According to PET-OMat-S (machine-learned potential), ordered Cd0.5Mg0.5Se0.25Te0.75 [R3m] has a formation energy per atom of -0.7 eV per atom.

At the N12 level, Cu2Ni3Lu [P6/mmm] shows an electronic DOS in a window of about ±0.4 eV centered on the Fermi energy of 0.761 states/eV per atom.

At the DD-RSH-CAM level, AlLuY2S6 [R3] shows a calculated energy gap of 3.6 eV.

At the r²SCAN level, Tl2HSBr [P21/m] shows a V/N of 27 Å3/atom.

According to GGA-PBEsol, SrRhGa [P4/nmm] has an electronic DOS in a window of about ±0.2 eV centered on the Fermi energy of 0.310 states/eV per atom, an isotropic shear modulus μ (Hill approximation) of 28.51 GPa, a VRH-averaged elastic modulus E of 69.47 GPa, an elastic stiffness c11 of 107.6 GPa, an elastic stiffness c12 of 36.83 GPa and an elastic stiffness c13 of 22.09 GPa.

At the DD-r2SCANH level, TlInCl3 [R3] (-0.75% biaxial strain in the (0001) plane) shows a calculated direct gap E_g,dir of 3.936 eV.

At the PBEsol+D3(BJ)-ATM level, TaNaF6 [Fm-3m] shows a ⟨ε_∞⟩ of 1.859, a zero-frequency electronic refractive index (directional average) of 1.363 and a Δn (n_e − n_o) of 0.000.

At the PBEsol+D3(BJ) level, wurtzite ZnO shows a V/N of 12 Å3/atom. Experimentally, it has a volume of 11.90 Å³/atom (298 K, diffraction).

According to PBEsol on HSE06 bands with spin–orbit coupling, ordered InSe0.5S0.5 [Cm] (uniaxial strain ε = +1% along [010]) has an electron mobility (directional average, 300 K) of 163.2 cm2/V·s, a longitudinal electron mobility (parallel to stress, 300 K) of 123.8 cm2/V·s, an average electron mobility perpendicular to the stress at 300 K of 183.0 cm2/V·s, an isotropically averaged hole mobility (T = 300 K) of 108.6 cm2/V·s, a hole mobility parallel to the applied stress at 300 K of 102.1 cm2/V·s and an average hole mobility perpendicular to the stress at 300 K of 111.8 cm2/V·s.

According to GGA-PBEsol, C3Ge3Si2 [Pmm2] has a formation energy per atom of 0.3 eV per atom.

According to r²SCAN, trigonal BaSi2 [P-3m1] has an electronic DOS in a window of about ±0.2 eV centered on the Fermi energy of 0.284 states/eV per atom and an average v_F of 5.647 10⁵ m/s.

At the DFT-LDA level, RbKSe [F-43m] shows a softest optical mode frequency at q = 0 (negative if unstable) of 103.0 cm^-1.

According to r²SCAN, BiPd4Pt [C2/m] has an electronic DOS in a window of about ±0.4 eV centered on the Fermi energy of 0.690 states/eV per atom.

According to HSE, AlN [F-43m] (+1.12% shear strain between [110] and [001]) has a calculated energy gap of 4.6 eV. As measured, unstrained AlN (zincblende, F-43m) has a band gap of 5.4 eV (indirect).

According to r²SCAN, ZnCuPdCa [R3m] has an ab-plane electron-phonon resistivity at 300 K of 7.424 micro-ohm cm, a phonon-limited electrical resistivity ρ_c at 300 K of 22.21 micro-ohm cm, an EPC constant λ of 0.364 and a mean free path of electrons at 300 K of 11.51 nm.

At the GGA-PBEsol level, ordered Ag2CdSiSe3.5S0.5 [Pm] shows a formation energy per atom of -0.3 eV per atom.

At the r2SCAN+D3(BJ)-ATM level, Cs2NaInH6 [Fm-3m] (remark: without LO-TO splitting) shows an ω_max(Γ) of 1358 cm^-1.

At the DD-RSH-CAM level, ordered Ac2Se1.5S0.5Te [Cm] (+1% strain along [010], no Poisson relaxation) shows a calculated energy gap of 2.8 eV.

According to DD-RSH-CAM, scheelite-type WCaO4 has a calculated energy gap of 7.3 eV.

At the GGA-PBEsol level, AlGaScN3 [Imm2] (+1.5% strain along [010], no Poisson relaxation) shows a calculated direct gap E_g,dir of 1.998 eV.

According to DFT-LDA, Y3ZnAl2 [P4/mmm] has an electronic DOS in a window of about ±0.4 eV centered on the Fermi energy of 0.591 states/eV per atom.

At the TPSS level, RuMo3 [P4/mmm] shows an electronic DOS in a window of about ±0.2 eV centered on the Fermi energy of 1.194 states/eV per atom and an average v_F of 3.437 10⁵ m/s.

At the LDA (VWN) level, TaTiC [R3m] shows an electronic DOS in a window of about ±0.2 eV centered on the Fermi energy of 0.692 states/eV per atom and an average v_F of 3.519 10⁵ m/s.

According to DFT-LDA, CaLiTeI [R3m] has an effective mass of electrons of 0.32 mₑ.